Computed values

Zr3Si (Pmmn, No. 59) by vdW-DF2 → electronic DOS in a window of about ±0.2 eV centered on the Fermi energy 0.797 states/eV per atom
Mo3Co3Ni2 (Pmm2, No. 25) by SevenNet-l3i5 (machine-learned potential) → volume per atom 12.7 Å³ per atom
AuCu3 (I4/mmm, No. 139), +4.5% uniaxial strain along [001] by DFT-r2SCAN → length of lattice vector a 3.678 Å, c-axis lattice parameter 7.805 Å, ρ 12.19 g/cm³, mean nearest-neighbor separation 2.601 Å, min. Cu–1NN distance 2.601 Å, maximum first-shell bond length around copper 2.681 Å
Ag2HgSiOTe3 (Cm, No. 8) by MVS → hole effective mass (harmonic mean over directions) 0.506 m_0
hexagonal close-packed elemental ruthenium by DFT-r2SCAN → volume per atom 13.5 Å³ per atom; vs expt.: volume 13.55 Å³/atom (diffraction)
SrPbSSe (R3m) by DFT-HSE06 → calculated lowest direct band-gap energy E_dir 2.303 eV, hole effective mass (harmonic mean over directions) 0.381 m_0
WRh2 (I4/mmm, No. 139) by DFT-r2SCAN → volume per atom 14.4 Å³ per atom
Nb2V2Pt (Pm, No. 6), Pm order with 52% unlike pairs by DFT-r2SCAN → electronic DOS in a window of about ±0.4 eV centered on the Fermi energy 1.044 states/eV per atom, E − E(P2/m ordering) -14.55 meV per atom
SrCaIrAuIn4 (P1, No. 1), +2% biaxial strain in the (001) plane by DFT-r2SCAN → calculated VBM–CBM gap 0.00 eV
Mg2Pt9Ru (P4/mmm, No. 123) by PET-OMat-S (machine-learned potential) → bulk modulus B 197 GPa
Zr4Ir4Si3Ge (Pm) by PET-OMat-S (machine-learned potential) → volume per atom 16.4 Å³ per atom
NiCo6Al (P4/mmm, No. 123) by DFT-r2SCAN → electronic DOS in a window of about ±0.2 eV centered on the Fermi energy 0.799 states/eV per atom, spin polarization near the Fermi level -68.88 %, highest spin moment of any atom 2.027 μ_B, mL (most magnetic element) 0.073 μ_B
Ta2Se3 (P21/m, No. 11), -1.5% biaxial strain in the (001) plane by HISS → calculated VBM–CBM gap 0.00 eV
Cr2Pt3 (I4/mmm, No. 139) by DFT-PBEsol (remark: doubtful) → net magnetization 0.15 μB/atom
Sr5Pt2Sn (I4/mcm, No. 140) by DFT-r2SCAN → length of lattice vector a 8.251 Å, c-axis lattice parameter 15.36 Å, ρ 6.014 g/cm³, mean nearest-neighbor separation 3.141 Å
PbHfSiO5 (C2/c, No. 15) by GLLB-SC → calculated VBM–CBM gap 5.87 eV